DFT results

Compound & Symmetry & Case & Theory & Remark & Result & experiment \\
\hline
SnO (tin(II) oxide) & Pca2$_{1}$, No. 29 & at p = 2 GPa & r2SCAN+rVV10 & without LO-TO splitting & top optical phonon 540 cm⁻¹ & - \\
Rb4Br3I & Cmmm & - & GGA-PBEsol & - & mean electronic relative permittivity 2.665; long-wavelength refractive index (mean over directions) 1.632 & - \\
KAlSbH & R3m, No. 160 & +2% equibiaxial strain in (0001), other strain components zero & GGA-PBEsol & without LO-TO splitting & top optical phonon 1542 cm⁻¹ & - \\
Y$_{2}$In$_{2}$AlN$_{5}$ & R-3m, No. 166 & under +3% shear between [0001] and [11-20] & HSE & - & calculated band gap 2.42 eV & - \\
KHBr$_{2}$ & C2/c, No. 15 & - & r²SCAN & - & volume 31.4 Å³ per atom & - \\
YK$_{2}$BiSeS$_{3}$ & Pm, No. 6 & - & r2SCAN+rVV10 & - & calculated band gap 2.37 eV & - \\
Zr$_{2}$SSe$_{2}$Te & Pm, No. 6 & uniaxially strained by +1.6% along [001] & HSE06+D3(BJ) & doubtful: the gap is so narrow that the bands may be crossed or inverted & calculated band gap 0.12 eV & - \\
LaMn$_{2}$AlGaC & P4mm, No. 99 & - & HSE & doubtful & shear modulus (Hill average) 67.18 GPa; Young's modulus (Hill average) 161.8 GPa; elastic constant C11 173.0 GPa; elastic constant C12 66.13 GPa; elastic constant C13 48.67 GPa; elastic constant C33 151.3 GPa & - \\
AlSb (aluminium antimonide) & F-43m, No. 216 & biaxially strained by +0.75% in the (110) plane & GGA-PBEsol & - & static permittivity 13.5 & unstrained AlSb (F-43m): static permittivity = 12.04 \\
BeCdPb$_{2}$P$_{4}$ & I-4, No. 82 & - & r²SCAN & - & energy of formation -0.03 eV per atom & - \\
AlTaO4 & Cmmm & - & r²SCAN & - & volume 10.3 Å³ per atom & AlTaO4 (C2/m): volume = 11.73 Å³/atom (diffraction) \\
Mo2W2Se7S & Cm & -1.5% uniaxial strain along [001], other dimensions held & r2SCAN+D3(BJ) & - & calculated smallest direct gap 1.241 eV & - \\